According to PBE, BeCN2H(NH2) (Cc, No. 9) has a density of 1.11 g/cm³ and a cohesive energy of 4.67 eV/atom.
According to r2SCAN+rVV10, Be2As2O7 (Pm, No. 6) has a volume of 11.5 Å³/atom.
At the r2SCAN level, RbCaCl3 (rubidium calcium trichloride) (Cmcm, No. 63) shows a density of 2.64 g/cm³, an energy above competing phases of 7 meV/atom and a cohesive energy of 3.92 eV/atom.
At the r2SCAN level, Al3CoSc3Si2 (P-62m, No. 189) shows a density of 3.72 g/cm³, an energy above competing phases of -48 meV/atom, a cohesive energy of 4.84 eV/atom and a states at Fermi level of 0.30 per eV per atom.
At the r2SCAN level, Zn2GeON2 (Cmc2_1, No. 36) shows a theoretical band gap of 1.53 eV.
According to r2SCAN, CsB3H8 (Cmcm) has a volume of 11.7 Å³/atom. Measurements on CsB3H8 (Ama2) find a volume of 11.91 Å³/atom (diffraction).
At the r2SCAN+rVV10 level, AgTl2SbS4 (Cc, No. 9) shows a bulk modulus of 20 GPa.
According to PBE, ferroelectric LiNbO3 (R3c) has a net moment of 0.00 μB/atom.
According to r2SCAN+U, CrMnCa2O6 (P2_1/c, No. 14) has a largest atomic moment of 2.48 μB, a magnetisation of 0.11 T and a lead of parallel spins over the best other order of -28.9 meV per magnetic atom.
At the PBE level, PtCs2Br2Cl4 (I4/mmm, No. 139) shows a density of 4.08 g/cm³, an energy above competing phases of 2 meV/atom and a cohesive energy of 2.95 eV/atom.
According to HSE06, zinc-blende indium(III) arsenide (F-43m, No. 216) has a theoretical band gap of 0.35 eV. As measured, it has a band gap of 0.41 eV (0 K, zero-temperature Varshni value quoted from the literature).
At the r2SCAN+rVV10 level, Cu3Se2S6 (R-3, No. 148) shows a volume of 18.1 Å³/atom.
At the r2SCAN0 level, CsLiSO4 (Pna21) shows a net moment of 0.00 μB/atom.
At the r2SCAN level, Fe7O12 (Im-3) (remark: the magnetic order is undecided) shows a largest atomic moment of 3.69 μB, a magnetisation of 0.00 T and a lead of parallel spins over the best other order of -206 meV per magnetic atom.
At the r2SCAN level, TiZrAs (Pnma, No. 62) shows a density of 6.68 g/cm³, an energy above competing phases of -81 meV/atom, a cohesive energy of 5.51 eV/atom and a states at Fermi level of 0.59 per eV per atom.
At the a learned potential, at 300 K with vibrations, on a structure that the potential relaxed and DFT didn't level, Ga3ZnNiGd (Cmcm, No. 63) shows a volume at 300 K with vibrations by a learned potential of 17.03 Å³ per atom.
At the r2SCAN+U level, MgMnC2O6 (R32, No. 155) shows a largest atomic moment of 4.30 μB, a magnetisation of 0.00 T and a lead of parallel spins over the best other order of -6 meV per magnetic atom.
At the PBE level, Ti4RuSi3 (I4/mcm) shows a volume of 14.8 Å³/atom.
At the a learned potential, harmonic, on a structure that the potential relaxed and DFT didn't level, Pb2AlCl7 (Pmn21) shows a lowest optical phonon at Γ (negative if imaginary) by a learned potential of 23 cm⁻¹, a highest phonon at Γ without the LO shift by a learned potential of 525 cm⁻¹, a lowest phonon among the waves that double the cell (negative if imaginary) by a learned potential of 16 cm⁻¹, a most imaginary phonon (negative, or 0 if there is none) by a learned potential of 0 cm⁻¹, a top of the phonon spectrum by a learned potential of 528 cm⁻¹ and a mean phonon frequency by a learned potential of 158 cm⁻¹.
At the r2SCAN+U level, titanite-type MnSi2O5 shows a theoretical least direct gap of 4.40 eV.
At the r2SCAN level, LiInO2 (Fd-3m) shows a volume of 11.0 Å³/atom.
According to r2SCAN, SnIr2CsSb (I4mm, No. 107) has a net moment of 0.00 μB/atom.
At the PBE level, Zn2Eu2P3 (C2/m, No. 12) shows an energy of formation of -0.89 eV/atom.
According to r2SCAN+rVV10, 2H-tantalum(IV) telluride (P6_3/mmc, No. 194) has a density of 8.75 g/cm³ and a states at Fermi level of 0.46 per eV per atom. Experiment gives TaTe2 (C2/m) a density of 9.4 g/cm³.